First-principles data

La2CuC (Immm) by PBEsol -> mean atomic volume 24.2 Å3/atom
Ge2CSi5 (I-4, no. 82) by HISS -> mean atomic volume 17.3 Å3/atom
ordered HgS0.25Se0.75 (R-3m, no. 166) by rev-vdW-DF2 -> mean atomic volume 23.6 Å3/atom
HfSe3 (P21/m, no. 11), ε_[010] = -0.75%, uniaxial by rVV10 -> mean atomic volume 24.3 Å3/atom
TaCoSi (Cmcm, no. 63) by r²SCAN -> mean atomic volume 13.1 Å3/atom
Zr2NiSb (Amm2, no. 38) by MACE-MPA-0 (machine-learned potential) -> mean atomic volume 19.8 Å3/atom
ZrSnTe (P4/nmm, no. 129) by MS0 -> mean atomic volume 24.0 Å3/atom
alpha-Zn2V2O7 (C2/c), +2% biaxial strain in the (001) plane by r²SCAN -> mean atomic volume 13.5 Å3/atom [experiment: unstrained Zn2V2O7 (C2/m): volume 12.71 Å³/atom (diffraction)]
Cu2MgGeS2Te2 (Fmm2, no. 42) by r²SCAN -> mean atomic volume 23.4 Å3/atom
Zn3TeN4 (I-42m, no. 121) by r²SCAN -> mean atomic volume 12.5 Å3/atom
Zr3SiC (Pm-3m, no. 221) by PBEsol -> mean atomic volume 17.4 Å3/atom
Y2ScInN4 (P4/mmm, no. 123), (001)-plane biaxial strain: +1.5% by HSE06 -> mean atomic volume 13.6 Å3/atom
LiLa2NbO6 (P21/c), +1% biaxial strain in the (001) plane by PBEsol -> mean atomic volume 12.8 Å3/atom
MgCd2STe2 (P3m1, no. 156) by PBEsol -> mean atomic volume 30.2 Å3/atom
Pb2CGe (I-42d, no. 122) by r²SCAN -> mean atomic volume 24.6 Å3/atom
TiAgZn2 (Fm-3m, no. 225) by PBEsol -> mean atomic volume 14.9 Å3/atom
Nb2AlC (R-3m, no. 166), (0001)-plane biaxial strain: +3% by r2SCAN+D3(BJ) -> mean atomic volume 15.1 Å3/atom
BePbN2 (I-42d, no. 122) by LDA -> mean atomic volume 11.6 Å3/atom
Au3Ag (Pmm2) by EAM (force field) -> mean atomic volume 16.9 Å3/atom
BaIr2Ni (R3m, no. 160) by r2SCAN+SOC -> mean atomic volume 22.6 Å3/atom
ordered Cd0.5Mg0.5O (P4/mmm, no. 123) by HSE06 -> mean atomic volume 11.5 Å3/atom
Cd2Zn3S2Se3 (R3m), +2% biaxial strain in the (11-20) plane by HSE06 -> mean atomic volume 24.6 Å3/atom
Al4CO4 (Cmc21), +1% biaxial strain in the (001) plane by LDA -> mean atomic volume 12.2 Å3/atom [experiment: unstrained Al4CO4 (Cmc21): volume 12.46 Å³/atom (diffraction)]
Y3PdAl3Si2 (P-62m, no. 189) by PBEsol -> mean atomic volume 18.9 Å3/atom
Pd2CoAu (P4/mmm, no. 123) by r²SCAN -> mean atomic volume 14.8 Å3/atom
HfRhNiZn (I-4m2, no. 119) by PBEsol -> mean atomic volume 14.2 Å3/atom
Cd2HgZnS4 (P-4m2, no. 115) by PET-MAD-S 1.6 (machine-learned potential) -> mean atomic volume 24.0 Å3/atom
1T-PdSe2 (P-3m1, no. 164), at p = 2 GPa by r2SCAN+rVV10 -> mean atomic volume 19.2 Å3/atom [experiment: PdSe2 (Pbca) at ambient pressure: volume 21.20 Å³/atom (diffraction)]
Sc4P3S (Cmmm, no. 65) by MACE-MPA-0 (machine-learned potential) -> mean atomic volume 18.5 Å3/atom
Pd3Ge2 (P-3m1, no. 164) by PBEsol -> mean atomic volume 16.0 Å3/atom
LaScGa2 (P4/mmm, no. 123) by BEEF-vdW -> mean atomic volume 22.9 Å3/atom
YPb2 (Cmcm), +1.5% biaxial strain in the (100) plane by vdW-DF3-opt2 -> mean atomic volume 28.5 Å3/atom [experiment: unstrained YPb2 (Cmcm): volume 27.77 Å³/atom (diffraction)]